When Ta4WN5 in #187 (uniaxially strained by +2% along [0001]) is calculated with DFT-PBEsol, the electronic density of states near the Fermi level (within about 0.2 eV) is 0.246 states/eV per atom, the energy relative to the unstrained structure is 8.608 meV per atom and the axial stress under uniaxial loading (tensile positive) is 12.98 GPa.

We ran DFT-PBEsol on AlB2-type tantalum diboride in #191 and found that its electronic density of states near the Fermi level (within about 0.2 eV) is 0.322 states/eV per atom and its Fermi velocity averaged over the Fermi surface is 8.899 10⁵ m/s.

When Nb3MoN4 in #25 is calculated with DFT-PBE, the electronic density of states near the Fermi level (within about 0.2 eV) is 0.278 states/eV per atom.

When WMoGe2Si2 in #8 (biaxially strained by -1.2% in the (010) plane) is calculated with DFT (r2SCAN), the electronic density of states near the Fermi level (within about 0.2 eV) is 0.090 states/eV per atom, the energy relative to the unstrained structure is 6.303 meV per atom and the direction-averaged in-plane stress σip (positive for tension) is -5.931 GPa.

When CdCuO2 in #160 is calculated with DFT-PBE, the electronic density of states near the Fermi level (within about 0.2 eV) is 0.811 states/eV per atom, the Fermi velocity averaged over the Fermi surface is 1.810 10⁵ m/s, the spin polarisation in the vicinity of the Fermi level is -33.54 % and the max. atomic spin moment ms is 0.286 μB.

When a sheet of WReTe4 is calculated with DFT (r2SCAN), the electronic density of states near the Fermi level (within about 0.2 eV) is 0.306 states/eV per atom.

We ran RPBE on orthorhombic platinum silicide and found that its electronic density of states near the Fermi level (within about 0.2 eV) is 0.243 states/eV per atom.

When Sn5C3 in #215 is calculated with DFT (LDA), the electronic density of states near the Fermi level (within about 0.2 eV) is 0.137 states/eV per atom, the G_Hill is 52.58 GPa, the Hill-averaged Young's modulus is 133.9 GPa, the elastic stiffness coefficient c11 is 151.9 GPa, the elastic stiffness coefficient c12 is 71.66 GPa and the elastic stiffness coefficient c44 is 63.00 GPa.

When ReSSe in #186 (1 GPa) is calculated with DFT (LDA), the electronic density of states near the Fermi level (within about 0.2 eV) is 0.733 states/eV per atom.

In experiments on Pd (Fm-3m), the shear modulus is 48.1 GPa (293 K), the Young's modulus is 121 GPa, the C11 is 227.1 GPa (fcc, 298 K) and the C12 is 176 GPa (cubic, single crystal). When Pd in Fm-3m is calculated with DFT-PBE, the electronic density of states near the Fermi level (within about 0.2 eV) is 2.109 states/eV per atom, the Fermi velocity averaged over the Fermi surface is 2.957 10⁵ m/s, the G_Hill is 41.86 GPa, the Hill-averaged Young's modulus is 116.2 GPa, the elastic stiffness coefficient c11 is 200.3 GPa and the elastic stiffness coefficient c12 is 159.5 GPa.

We ran PBE+D3(BJ) on aluminum telluride in #164 ([11-20] axis strained by +2.4%, remaining dimensions unchanged) and found that its electronic density of states near the Fermi level (within about 0.2 eV) is 0.329 states/eV per atom, its energy relative to the unstrained structure is 3.926 meV per atom and its axial stress under uniaxial loading (tensile positive) is 1.998 GPa.

We ran rev-vdW-DF2 on Li4Mg in C2/m (-3% biaxial strain in the (001) plane) and found that its electronic density of states near the Fermi level (within about 0.2 eV) is 0.466 states/eV per atom, its energy relative to the unstrained structure is 4.692 meV per atom and its direction-averaged in-plane stress σip (positive for tension) is -0.988 GPa.

We ran optB88-vdW on Ta3W3N4 in #99 (uniaxially strained by +0.75% along [001]) and found that its electronic density of states near the Fermi level (within about 0.2 eV) is 0.287 states/eV per atom, its energy relative to the unstrained structure is 0.823 meV per atom and its axial stress under uniaxial loading (tensile positive) is 3.138 GPa.

We ran PBE+U on WO2F in #123 and found that its electronic density of states near the Fermi level (within about 0.2 eV) is 0.333 states/eV per atom and its Fermi velocity averaged over the Fermi surface is 5.944 10⁵ m/s.

When NbTaCSi in #160 is calculated with revPBE, the electronic density of states near the Fermi level (within about 0.2 eV) is 0.669 states/eV per atom and the Fermi velocity averaged over the Fermi surface is 5.000 10⁵ m/s.

We ran DFT-PBE on TiMoGeSi3 in #5 and found that its electronic density of states near the Fermi level (within about 0.2 eV) is 0.419 states/eV per atom.

We ran DFT-PBEsol on ThCr2Si2-type BaPd2As2 in I4/mmm (started as I4/mmm) and found that its electronic density of states near the Fermi level (within about 0.2 eV) is 0.438 states/eV per atom and its relative energy vs. the P4/mmm polymorph is -3.14 meV per atom.

When Li2FeTe2 in #115 (biaxially strained by +0.5% in the (001) plane) is calculated with DFT-PBEsol (remark: not the ground state), the electronic density of states near the Fermi level (within about 0.2 eV) is 0.887 states/eV per atom, the spin polarisation in the vicinity of the Fermi level is -86.70 %, the max. atomic spin moment ms is 3.233 μB, the energy relative to the unstrained structure is 0.116 meV per atom and the direction-averaged in-plane stress σip (positive for tension) is 0.206 GPa.

We ran DFT-PBE on L10 NiCu (biaxially strained by -1.6% in the (001) plane) (remark: doubtful) and found that its electronic density of states near the Fermi level (within about 0.2 eV) is 1.086 states/eV per atom.

We ran DFT (LDA) on ReTiS2Se2 in #156 and found that its electronic density of states near the Fermi level (within about 0.2 eV) is 0.859 states/eV per atom, its spin polarisation in the vicinity of the Fermi level is 33.50 % and its max. atomic spin moment ms is 0.485 μB.

When Ag2NiSn in #129 (biaxially strained by -1.5% in the (001) plane) is calculated with DFT-PBEsol, the electronic density of states near the Fermi level (within about 0.2 eV) is 0.475 states/eV per atom and the direction-averaged in-plane stress σip (positive for tension) is -1.104 GPa.

We ran DFT-PBE on manganese disilicide in #139 and found that its electronic density of states near the Fermi level (within about 0.2 eV) is 0.285 states/eV per atom, its Fermi velocity averaged over the Fermi surface is 4.181 10⁵ m/s, its spin polarisation in the vicinity of the Fermi level is 71.53 %, its G_Hill is 124.6 GPa, its Hill-averaged Young's modulus is 306.3 GPa and its max. atomic spin moment ms is 1.017 μB.

In the lab, PdPb2 (I4/mcm) at ambient pressure shows a melting point of 735 K. When PdPb2 in #140 (0.5 GPa) is calculated with DFT-PBEsol, the electronic density of states near the Fermi level (within about 0.2 eV) is 0.487 states/eV per atom and the Tm is 782.2 K.

Experimentally, Mn3GaC (Pm-3m) has an ordered moment of 1.8 μB (cubic perovskite type, for Mn, 4.2 K, antiferromagnetic state, neutron diffraction). We ran DFT (r2SCAN) on antiperovskite Mn3GaC in #221 and found that its electronic density of states near the Fermi level (within about 0.2 eV) is 0.821 states/eV per atom, its spin polarisation in the vicinity of the Fermi level is -54.64 % and its max. atomic spin moment ms is 2.243 μB.